First-principles data

When hexagonal CsZnP [P6₃/mmc, hexagonal] is calculated with PBEsol, the elastic Debye temperature is 260.8 K. We ran PET-MAD-S 1.6 (machine-learned potential) on cubic PbTiO3 [Pm-3m] and found that its volume is 12.2 Å³/atom. In experiments on PbTiO3 (P4mm), the volume is 12.66 Å³/atom (90 K, diffraction). We ran HSE06 on NiPd5Ag2 [P2/m] (remark: without LO-TO splitting) and found that its highest zone-center phonon frequency is 222 cm-1. When hexagonal Cr₂AlB [P6₃/mmc, hexagonal] is calculated with SevenNet-0 (machine-learned potential) (remark: doubtful: it relaxed to a cell whose proportions differ from the given one's by over 8%), the lowest optical phonon at the zone centre (negative if imaginary) is 75.08 cm⁻¹. We ran r2SCAN+SOC on tetragonal Zr₂Ti₂SnSb [I4mm, tetragonal] (keeping the Zr₂Ti₂BiSb lattice) and found that its density of states within about 0.2 eV of the Fermi level is 0.795 states/eV per atom. We ran PBEsol on hexagonal close-packed Ni and found that its density of states within about 0.2 eV of the Fermi level is 1.980 states/eV per atom, its spin polarisation near the Fermi level is -82.88 % and its largest spin moment on one atom is 0.641 μB. In experiments on Ni (Fm-3m), the ordered moment is 0.6 μB (for Ni, reduced to saturation at 0 K). We ran PET-OMAD-S (machine-learned potential) on tetragonal In₂Al₂PAs₃ [P4̄m2, tetragonal] (remark: without LO-TO splitting) and found that its highest zone-center phonon frequency is 363 cm-1. When cubic Nb₆WAl [Pm3̄, cubic] is calculated with WC, the density of states within about 0.2 eV of the Fermi level is 0.786 states/eV per atom. When orthorhombic ordered Hg₀.₇₅Zn₀.₂₅S [Amm2, orthorhombic] (under an applied pressure of 2 GPa) is calculated with Stillinger-Weber (force field), the lowest optical phonon at the zone centre (negative if imaginary) is 52.60 cm⁻¹. When monoclinic ordered SnSe₀.₂₅S₀.₇₅ [Cm, monoclinic] is calculated with HSE06 (remark: doubtful: it includes the strain energy of another functional's geometry), the energy of mixing from SnS and SnSe in the P21/m structure is 1.79 meV/atom. When orthorhombic MgScZr₂ [Pmm2, orthorhombic] is calculated with LDA, the formation energy is 0.01 eV/atom. We ran r2SCAN on Hf2Si [I4/mcm] (+2% uniaxial strain along [110]) and found that its lattice constant a is 6.609 Å, its lattice constant c is 5.150 Å, its density is 11.37 g/cm³, its mean distance to the nearest neighbour is 2.730 Å, its shortest distance from Si to its first shell of neighbours is 2.575 Å and its longest distance from Si to its first shell of neighbours is 2.824 Å. In experiments on unstrained Hf2Si (C16, I4/mcm), the density is 11.7 g/cm³ (X-ray density). In experiments on unstrained Hf2Si (tetragonal, I4/mcm), a = 6.48, c = 5.21 Å.